* Na3As-type AsRb3 (space group #194), -2% (0001) biaxial strain: PBE (remark: doubtful) density of states within about 0.2 eV of the Fermi level 0.090 states/eV per atom
* B1 OSr: LDA density 5.295 g/cm³, mean distance to the nearest neighbour 2.533 Å, lattice constant a 5.066 Å, mean distance from the Sr site to its 6 nearest neighbours 2.533 Å [measured: density 5.1 g/cm³ (cubic, 298 K), a = 5.16 Å (powder, X-ray diffraction)]
* GeN2Zn (space group #156): revPBE (remark: without LO-TO splitting) highest zone-center phonon frequency 726 cm⁻¹ [measured: GeN2Zn (Pna21): highest zone-centre phonon 785.9 cm⁻¹ (single crystal, polarized micro-Raman)]
* GaIn2Sb3 (space group #44): PET-OMat-S (machine-learned potential) lowest optical phonon at the zone centre (negative if imaginary) 35.28 cm⁻¹
* Cd2Li2MnSi3 (space group #224): PBE volume 17.3 Å³ per atom
* MgPdTe4 (space group P21/c): SevenNet-0 (machine-learned potential) formation energy -0.43 eV per atom
* AuIn4Pt (space group #166), +2.25% (0001) biaxial strain, out-of-plane dimension fixed: PBEsol density of states within about 0.2 eV of the Fermi level 0.376 states/eV per atom, energy relative to the unstrained cell 12.45 meV/atom, mean in-plane stress, positive in tension 3.822 GPa
* CuGd2O4 (space group #139): PBEsol net magnetic moment 1.99 μB per atom
* LiPb2C4 (space group Amm2): PBEsol calculated band gap 0.00 eV
* PbFCl-type ClOY, sheared by +3.38% between the [001] and [100] axes: HSE06 calculated smallest direct gap 6.540 eV
* NbNi9Al2 (space group P4/mmm), +0.75% uniaxial strain along [100]: PBEsol lattice constant c 10.52 Å, density 8.318 g/cm³, mean distance to the nearest neighbour 2.486 Å, shortest distance from Nb to its first shell of neighbours 2.531 Å, longest distance from Nb to its first shell of neighbours 2.544 Å, mean transverse strain -0.265 %
* NiPtSi2 (space group #26), +0.8% (010) biaxial strain: CHGNet 0.3.0 (machine-learned potential) volume 13.9 Å³ per atom